First-principles data

Formula  Symmetry  Case  Functional  Remark  Result  measured
AuIn$_2$  Fm-3m  under biaxial strain of +1.6% in the (001) plane  PBE+D3  -  volume 24.2 Å³ per atom  unstrained AuIn2 (Fm-3m): volume 22.91 Å³/atom (diffraction)
TiTaCN  P3m1  -  PET-OMat-S (machine-learned potential)  -  formation energy -1.05 eV per atom  -
MgSiO$_3$ (magnesium metasilicate)  R-3c  -  GGA-PBEsol  doubtful  mean lattice thermal conductivity at 300 K 3.624 W/(m K); lattice thermal conductivity across the c axis at 300 K 3.588 W/(m K); mean lattice thermal conductivity at 300 K with a single isotope of each element 3.634 W/(m K)  MgSiO3 (enstatite, Pbca): thermal conductivity 4.47 W/(m K) (293 K), thermal conductivity 4.5 W/(m K) (298 K, average of literature measurements, mostly 20-35 C)
HfZr2CN2  I4mm  -  MACE-MPA-0 (machine-learned potential)  -  lowest optical phonon at the zone centre (negative if imaginary) 120.9 cm⁻¹  -
Mg$_8$PbGe$_3$  Pm-3m  -  GGA-PBEsol  -  transverse speed of sound in a polycrystal 3.138 km/s; elastic Debye temperature 364.4 K  -
IrO2  P42/mnm  +2.4% biaxial strain in the (001) plane  SevenNet-0 (machine-learned potential)  -  volume 11.2 Å³ per atom  unstrained IrO2 (P42/mnm): volume 10.68 Å³/atom (diffraction)
PdNiSn$_2$  P-3m1  -  DFT-LDA  doubtful: it includes the strain energy of another functional's geometry  formation energy -0.35 eV per atom  -
layered LiRhO$_2$  -  -  PET-OMAD-S (machine-learned potential)  without LO-TO splitting  highest zone-center phonon 503 cm⁻¹  -
defect chalcopyrite cadmium indium telluride  -  -  GGA-PBEsol  -  shear modulus (Hill average) 14.32 GPa; Young's modulus (Hill average) 36.30 GPa; elastic constant C11 36.85 GPa; elastic constant C12 18.91 GPa; elastic constant C13 21.01 GPa; elastic constant C33 39.28 GPa  -
ordered Mg$_{0.5}$Zn$_{0.5}$O  R-3m  +1.6% strain applied along the [1-100] axis  GGA-PBEsol  -  lowest optical phonon at the zone centre (negative if imaginary) 147.2 cm⁻¹  -
BaCu$_2$S$_2$  I4/mmm  -  PBEsol+U  -  theoretical smallest direct gap 0.719 eV  BaCu2S2 (α, Pnma): band gap 2.3 eV
Ti2CSn MAX phase  P63/mmc  -  GGA-PBE  doubtful: it includes the strain energy of another functional's geometry  formation energy -0.75 eV per atom  -
cubic BAs  F-43m  -0.75% uniaxial strain along [110]  PET-MAD-S 1.6 (machine-learned potential)  -  volume 13.6 Å³ per atom  unstrained BAs (F-43m): volume 13.63 Å³/atom (diffraction)
Au$_2$S (digold sulfide)  Pn-3m  under biaxial strain of -1% in the (001) plane  r2SCAN meta-GGA  -  theoretical band gap 2.32 eV  -
B2 ScCu  Pm-3m  with the lattice vectors of ScPt  r2SCAN meta-GGA  -  phonon-limited resistivity at 300 K 26.2 μΩ cm  -
Pt2Si  I4/mmm  +2.25% uniaxial strain along [100], other dimensions held  GGA-PBE  -  theoretical band gap 0.00 eV  -
D022 titanium trialuminide  I4/mmm  -  GGA-PBEsol  -  resistivity from phonons at 300 K (in the basal plane) 9.652 μΩ cm; resistivity from phonons at 300 K (along c) 10.46 μΩ cm; electron-phonon coupling constant λ 0.161; electrons' mean free path at 300 K 15.43 nm  TiAl3 (I4/mmm): resistivity 20 μΩ cm (film, approximate value)
SnSi$_5$  I-4m2  -  GGA-PBEsol  -  theoretical smallest direct gap 0.208 eV  -
B$_2$PSb  R3m  under biaxial strain of +2% in the (0001) plane  PBEsol on HSE06 bands with spin–orbit coupling  doubtful  hole mobility at 300 K (mean over directions) 2444 cm²/(V s); hole mobility at 300 K (in the strained plane, on average) 3135 cm²/(V s); hole mobility at 300 K (normal to the strained plane) 1061 cm²/(V s)  -
Li  Im-3m  +1.6% biaxial strain in the (001) plane  DFT-LDA  -  resistivity times mean free path, ρλ (in the basal plane) 8.979 10⁻¹⁶ Ω m²; resistivity times mean free path, ρλ (along c) 8.873 10⁻¹⁶ Ω m²; energy relative to the unstrained cell -0.192 meV/atom; mean in-plane stress, positive in tension 0.036 GPa  -
full-Heusler ScAu$_2$Al  -  -  GGA-PBEsol  -  bulk modulus 132 GPa  -
L11 PtCu  R-3m  at 10 GPa  GGA-PBEsol  -  resistivity from phonons at 300 K (in the basal plane) 2.351 μΩ cm; resistivity from phonons at 300 K (along c) 4.280 μΩ cm; electron-phonon coupling constant λ 0.132; electrons' mean free path at 300 K 31.78 nm  -
Heusler ScPt$_2$In  -  -  PET-OMat-S (machine-learned potential)  without LO-TO splitting  highest zone-center phonon 204 cm⁻¹  -
ordered CdTe$_{0.75}$Se$_{0.25}$  Cm  -  GGA-PBEsol  -  volume 32.7 Å³ per atom  -